tetragonal O$_2$Sc$_2$Te [I4/mmm, tetragonal] / r2SCAN+rVV10 / ΔH$_f$ -3.1 eV per atom
monoclinic titanium nitride Ti$_3$N$_4$ [C2/m, monoclinic], interstitial helium (He$_{\mathrm{i}}$) / DFT (r2SCAN) (remark: in a cell of 21 atoms) / binding energy (BE) of one additional He atom -0.99 eV / relaxation volume Ω$_{rel}$ of an interstitial helium atom 2.5 Å^3
Si24O48(O2) [R3m] / r2SCAN (on a learned potential's structures, which DFT didn't relax again where its forces were small, with any size correction from that potential's own relaxations) (remark: here with no correction for the supercell's size) / diffusion barrier of interstitial copper along the most favourable path 1.83 eV
rhombohedral B$_2$CTiV [R$\bar{3}$m, rhombohedral] / DFT (r2SCAN) / net spin moment 0.0 μB/atom
monoclinic NbO$_5$P [P2$_1$/c, monoclinic] / DFT (r2SCAN) / shear modulus 50 GPa / Young's modulus 117 GPa
trigonal magnesium niobium oxide Mg$_3$Nb$_6$O$_{11}$ [P$\bar{3}$m1, trigonal] / hybrid DFT (HSE06) / theoretical smallest direct gap 1.71 eV / theoretical band gap in the presence of spin-orbit coupling 1.18 eV / crystal density 5.72 g cm⁻³ / energy above the lowest-energy combination of other phases -24 meV atom⁻¹
trigonal radium indium selenide Ra$_3$In$_4$Se$_5$ [P$\bar{3}$m1, trigonal] / r2SCAN+rVV10 / ΔH$_f$ -1.3 eV per atom
tetragonal Ca$_3$Dy$_2$KRu$_6$Si$_6$ [P4mm, tetragonal] / DFT (r2SCAN) (remark: 4f levels left out) / theoretical band gap E$_g$ 0.0 eV
rhombohedral AsN$_4$Pa$_3$ [R$\bar{3}$m, rhombohedral], interstitial helium (He$_{\mathrm{i}}$) / DFT (r2SCAN) / binding energy (BE) of one additional He atom -1.11 eV / relaxation volume Ω$_{rel}$ of an interstitial helium atom 2.1 Å^3 / net cell magnetic moment change ΔM for one added He atom 0.00 Bohr magnetons
La2Se3 [Pnma], (100) surface, slab: large / the study of adsorption in HSE06 (starting from r2SCAN+rVV10's structures) / HSE06 adsorption energy of CO -0.33 eV
tetragonal Co-Fe-Al compound Co$_2$FeAl [P4/mmm, tetragonal] / DFT (r2SCAN) / net spin moment 1.3 μB/atom [measured: Co2FeAl (Fm-3m): saturation moment per atom 1.32 μB (low temperature compared to Tc, SQUID magnetometry)]
tetragonal strontium niobium oxide Sr$_3$Nb$_2$O$_7$(001) [I4/mmm, tetragonal] / r2SCAN+rVV10 / work function Φ 2.1 eV
RuSi [Pnma] / r2SCAN+rVV10 / shear modulus 117 GPa / Young's modulus 303 GPa
Mg3Al2Ge3As8 [I-43m] / DFT-PBEsol / theoretical band gap E$_g$ 0.4 eV
Ta12Nb3Hg3N7 [C2/m] / DFT (r2SCAN) / V/N 15 Å³/atom
NiMn2TiO6 [R-3] / r2SCAN+U / shear modulus 85 GPa / Young's modulus 222 GPa
tetragonal niobium boride Nb$_2$B(111) [I4/mcm, tetragonal] / DFT (r2SCAN) / work function Φ 3.7 eV
tetragonal AgCdCuSe$_4$Si [I$\bar{4}$, tetragonal] / hybrid DFT (HSE06) / theoretical smallest direct gap 1.38 eV
orthorhombic AsCa$_4$Li$_4$Sb$_3$ [Pmn2$_1$, orthorhombic] / hybrid DFT (HSE06) / theoretical band gap E$_g$ 1.3 eV
Ge2Si3 [P41212] / r2SCAN+rVV10 / shear modulus 55 GPa / Young's modulus 136 GPa
Pd3AuZn3In [R3m] / DFT (r2SCAN) / ΔH$_f$ -0.5 eV per atom
monoclinic potassium niobium oxide KNbO$_3$ [P2/c, monoclinic] / DFT (r2SCAN) / ΔH$_f$ -2.7 eV per atom [measured: KNbO3 (orthorhombic perovskite, Amm2): formation enthalpy -1336 kJ/mol (powder, 298 K, oxide melt solution calorimetry with thermochemical cycle)]
Rb2Na [P63/mmc], (21-30) surface / r2SCAN+rVV10 / surface energy σ 0.1 J/m^2
rhombohedral silver gallium oxide Ag$_6$Ga$_7$O$_{14}$ [R$\bar{3}$, rhombohedral] / DFT (r2SCAN) / incompressibility 142 GPa